Computed values

Q: What does r2SCAN+rVV10 give for ordered GeS0.25Se0.75 [Pm, No. 6]?
A: The theoretical band gap is 1.1 eV.
When GeS0.25Se0.75 (alloy, Pnma) is measured, the band gap is 1.27 eV (nanostructure, diffuse reflectance).

Task: estimate the revTPSS result for hcp Ta.
Answer: theoretical band gap 0.0 eV
Experiment gives Ta (Im-3m) a band gap of 0 eV (a metal, no gap).

Q: What does SCAN give for TiPt2SSe5 [P3m1, No. 156]?
A: The theoretical band gap is 0.0 eV.

Task: estimate the PBEsol+DMFT result for LiLa2RuO6 [P2_1/c, No. 14] (+2.4% isotropic strain within the (001) plane).
Answer: theoretical band gap 1.2 eV